Simulation summary

[HSE06] ZrNi₃Ge₂ (P6₃/mmc), V_Ni⁰ defect (7-fold site), 36-atom cell, from the pure elements (remark: doubtful: it includes the strain energy of another functional's geometry): formation enthalpy = 1.00 eV
[HSE06] Bi₃InSe₆ (P2₁/m): theoretical largest Eg near the Fermi energy = 0.975 eV, theoretical electronic gap between occupied and empty levels = 0.975 eV; vs expt.: Bi1.5In0.5Se3 (alloy, R-3m): band gap 0.6 eV (film, optical)
[BEEF-vdW] Hf₂Zr₂V₃Fe₃W₂ (R3m): theoretical VBM–CBM gap = 0.00 eV
[HSE06] Pb₂CdSe₃ (P3̄m1), Pb_Cd⁰ defect, 24-atom cell: average outward movement of the atoms coordinating the defect site = 0.118 Å, maximum displacement of a host atom from its unrelaxed position = 0.118 Å
[MACE-MPA-0 (machine-learned potential)] V₂MoO₆ (P4₂/mnm) (remark: doubtful: it relaxed to a cell whose proportions differ from the given one's by over 8%): volume = 11.0 Å^3/atom
[HSE06] AuCrTe₂ (R3̄m), (101̄0) face, 6.8 Å film: E_vac − EF = 5.09 eV
[TPSS] ordered Mo₀.₅W₀.₅O₃ (P4mm) (remark: doubtful: the gap is so narrow that the bands may be inverted): electron effective mass = 0.23 m_e
[r2SCAN+rVV10] monoclinic Pb₂CoTeO₆ (C2/m), V_Pb⁰ defect, 30-atom cell, from the pure elements: formation enthalpy = 3.55 eV